zinc-blende ZnSe: theory against experiment

Electronic dielectric constant. Calculations give 6.02 with HSE06, on the structure from r²SCAN+rVV10, 7.44 with GGA-PBEsol, 6 with PBE0, 6.55 with r²SCAN with independent particles and r²SCAN's gap, on the r²SCAN structure, 6.03 with HSE, 6.389 with r²SCAN+D3(BJ), 6.4 with r²SCAN, 6.06 with r²SCAN shifted to the HSE06 gap, 6.39 with r²SCAN, on the r²SCAN+rVV10 structure, 7.52 with DFT-LDA, 6.393 with r²SCAN+D3(BJ)-ATM, 7.37 with GGA-PBE, 6.06 with r²SCAN with independent particles and HSE06's gap, on the r²SCAN structure and 6.39 with r²SCAN, on the r²SCAN+D4 structure. In the lab it is 5.9 and 5.7.

C11. Calculations give 90.6 GPa with r²SCAN, 82.9 GPa with vdW-DF3-opt2, 89.9 GPa with OFR2, 79.7 GPa with GGA-PBE, 86.3 GPa with LAK, 97.43 GPa with DFT-LDA, 90.09 GPa with WC, 91.26 GPa with PBEsol+U, 89.46 GPa with GGA-PBEsol, 81.1 GPa with B3LYP, 86.5 GPa with HSE, 80.09 GPa with PBE+U, 91.2 GPa with r²SCANh and 87.6 GPa with PBE0. Experiment gives 89.5 GPa (cubic, single crystal, 300 K, ultrasonic) and 85.9 GPa (295 K, ultrasonic pulse echo).

Formation energy. Calculations give -0.862 eV/atom with HSEsol, -0.884 eV/atom with PBE0, -0.753 eV/atom with OFR2, -0.675 eV/atom with PBE+D4, -0.875 eV/atom with HSE, -0.712 eV/atom with GGA-PBE, -0.672 eV/atom with DFT-LDA, -0.796 eV/atom with r²SCAN-L, -0.683 eV/atom with rVV10, -0.723 eV/atom with BEEF-vdW, -0.851 eV/atom with r²SCAN, -0.684 eV/atom with vdW-DF3-opt2, -0.718 eV/atom with SevenNet-l3i5 (machine-learned potential) and -0.622 eV/atom with revTPSS. Measurements give -163.2 kJ/mol, or -0.8457 eV/atom (formation enthalpy, 298 K) and -38 kcal/mol, or -0.824 eV/atom (formation enthalpy, 298 K).

Electron mass. Calculations give 0.09 m_e with GGA-PBE, 0.092 m_e with GGA-PBEsol, 0.096 m_e with PBE+D3(BJ), 0.083 m_e with DFT-LDA, 0.127 m_e with r²SCAN+D3(BJ), 0.098 m_e with AM05, 0.106 m_e with revPBE, 0.122 m_e with SCAN, 0.118 m_e with MS2, 0.13 m_e with HSE, 0.191 m_e with mBJ, 0.122 m_e with GLLB-SC, 0.106 m_e with TPSS and 0.13 m_e with r²SCAN. In the lab it is 0.16 m_e (cubic), 0.13 m_e and 0.14 m_e (zincblende, 300 K).

Electron mobility at 300 K. Calculations give 796.7 cm²/(V s) with PBEsol on HSE06 bands with spin–orbit coupling. Measurements give 530 cm²/(V s) (zincblende, 298 K), 600 cm²/(V s) (295 K) and 0.054 m²/(V s), or 540 cm²/(V s) (300 K, Hall mobility, highest value).

C44. Calculations give 35 GPa with RPBE, 29 GPa with vdW-DF-C09, 41.4 GPa with r²SCAN, 39.61 GPa with GGA-PBEsol, 40.3 GPa with MS2, 40.64 GPa with PBEsol+D3(BJ)+SOC, 39.66 GPa with PET-OMAD-S+D3(BJ) (machine-learned potential), 36.77 GPa with GGA-PBE, 37.1 GPa with revTPSS, 40.1 GPa with HSE, 42.9 GPa with DFT-LDA, 40.4 GPa with PBE0, 26.38 GPa with revPBE and 38 GPa with revPBE+D3. In the lab it is 40.6 GPa (zinc blende), 44.1 GPa (298 K), 39.4 GPa (zincblende, Brillouin scattering) and 41.2 GPa.